DFT results

At the HSE level, the RuCuAl2(110) surface (space group Fm-3m, cubic) (4.2 Å slab) shows a density of states within about 0.2 eV of the Fermi level of 0.338 states/eV per atom.

According to HSE, the W2RuSe4(010) surface (space group P-1, triclinic) (13.2 Å slab) has a calculated smallest direct gap of 1.234 eV.

At the PBEsol+D3(BJ) level, CaC2N2S2 (space group C2/c) shows a volume of 16 Å³ per atom. In the lab, CaC2N2S2 (C2/c) shows a volume of 17.37 Å³/atom (diffraction).

At the GGA-PBEsol level, the neutral Cd vacancy (site 2 of 3) in ordered Cd0.5Zn0.5S (space group P3m1, trigonal) (36-atom supercell) (remark: doubtful) shows a net spin moment of the cell of 0.274 μB and a largest spin moment on one atom of 0.038 μB.